Simulation summary

Formula & Space group & System & Functional & Result & experimental value \\
\hline
lithium platinum chloride Li2PtCl6 & P-31m & (0001) surface & HSE06, with the vacuum from r2SCAN+rVV10 & HSE06 ionization potential 8.52 eV; hybrid-functional (HSE06) electron affinity at the most stable facet 5.07 eV & - \\
Sc2S3 & R-3c & (0001) surface & HSE06, with the vacuum from r2SCAN & HSE06 ionization potential 8.09 eV; depth of the HSE06 conduction band minimum below the vacuum level 5.50 eV & - \\
tetragonal BiOCl & P4/nmm & (001) surface & HSE06, with the vacuum from r2SCAN+rVV10 & HSE06 ionization potential 8.19 eV; depth of the HSE06 conduction band minimum below the vacuum level 4.62 eV & - \\
ThBi2O4S & R-3m & (0001) surface, against: water & HSE06, with the vacuum from r2SCAN+rVV10 & HSE06 ionization potential 6.88 eV; depth of the HSE06 conduction band minimum below the vacuum level 3.83 eV & - \\
PbAs2O6 & P-31m & (0001) surface & HSE06, with the vacuum from r2SCAN+rVV10 & HSE06 ionization potential 5.72 eV; depth of the HSE06 conduction band minimum below the vacuum level 1.87 eV & - \\
lead indium fluoride PbInF7 & P2_1 & (001) surface & HSE06, with the vacuum from r2SCAN+rVV10 & HSE06 ionization potential 12.51 eV; depth of the HSE06 conduction band minimum below the vacuum level 8.44 eV & - \\
gallium sulfide GaS & R-3m & (0001) surface & HSE06, with the vacuum from r2SCAN+rVV10 & HSE06 ionization potential 5.92 eV; hybrid-functional (HSE06) electron affinity at the most stable facet 3.68 eV & GaS (P63/mmc): ionisation energy 6.5 eV (ultraviolet photoemission in ultrahigh vacuum) \\
TlIF4 & P4/m & (001) surface, against: CdTe & HSE06, with the vacuum from r2SCAN+rVV10 & HSE06 ionization potential 6.33 eV; depth of the HSE06 conduction band minimum below the vacuum level 2.52 eV & - \\
mercury cadmium fluoride HgCd2F6 & P-3m1 & (0001) surface & HSE06, with the vacuum from r2SCAN+rVV10 & HSE06 ionization potential 9.21 eV; depth of the HSE06 conduction band minimum below the vacuum level 5.23 eV & - \\
Cu2WS4 & P-42m & (001) surface & HSE06, with the vacuum from r2SCAN+rVV10 & HSE06 ionization potential 6.27 eV; hybrid-functional (HSE06) electron affinity at the most stable facet 4.17 eV & - \\
litharge (PbO) & - & (001) surface & HSE06, with the vacuum from r2SCAN+rVV10 & HSE06 ionization potential 4.45 eV; hybrid-functional (HSE06) electron affinity at the most stable facet 2.69 eV & - \\
tin sulfide SnS2 & Fd-3m & (111) surface & HSE06, with the vacuum from r2SCAN+rVV10 & HSE06 ionization potential 6.71 eV; hybrid-functional (HSE06) electron affinity at the most stable facet 4.69 eV & SnS2 (P-3m1): ionisation energy 6.44 eV (single crystal, 300 K, slight surface contamination, possible band bending, XPS), electron affinity 4.24 eV \\
CsPbOF & P4/nmm & (001) surface & HSE06, with the vacuum from r2SCAN+rVV10 & HSE06 ionization potential 5.08 eV; depth of the HSE06 conduction band minimum below the vacuum level 1.55 eV & - \\
PdZnSb2F16 & P-1 & (001) surface & HSE06, with the vacuum from r2SCAN+rVV10 & HSE06 ionization potential 12.18 eV; depth of the HSE06 conduction band minimum below the vacuum level 8.34 eV & - \\
beta-AlGaO3 & - & (100) surface, against: GaAs & HSE06, with the vacuum from r2SCAN+rVV10 & HSE06 ionization potential 7.86 eV; depth of the HSE06 conduction band minimum below the vacuum level 2.67 eV & - \\
cadmium chloride CdCl2 & P4/nmm & (113) surface & HSE06, with the vacuum from r2SCAN+rVV10 & HSE06 ionization potential 8.98 eV; hybrid-functional (HSE06) electron affinity at the most stable facet 5.82 eV & - \\
lead magnesium fluoride PbMgF6 & R-3 & (01-12) surface & HSE06, with the vacuum from r2SCAN+rVV10 & HSE06 ionization potential 12.30 eV; hybrid-functional (HSE06) electron affinity at the most stable facet 6.87 eV & - \\
copper aluminum sulfide CuAlS2 & R3m & (11-20) surface & HSE06, with the vacuum from r2SCAN+rVV10 & HSE06 ionization potential 5.15 eV; hybrid-functional (HSE06) electron affinity at the most stable facet 4.18 eV & - \\
ThNF & R-3m & (0001) surface & HSE06, with the vacuum from r2SCAN+rVV10 & HSE06 ionization potential 4.64 eV; hybrid-functional (HSE06) electron affinity at the most stable facet 1.36 eV & - \\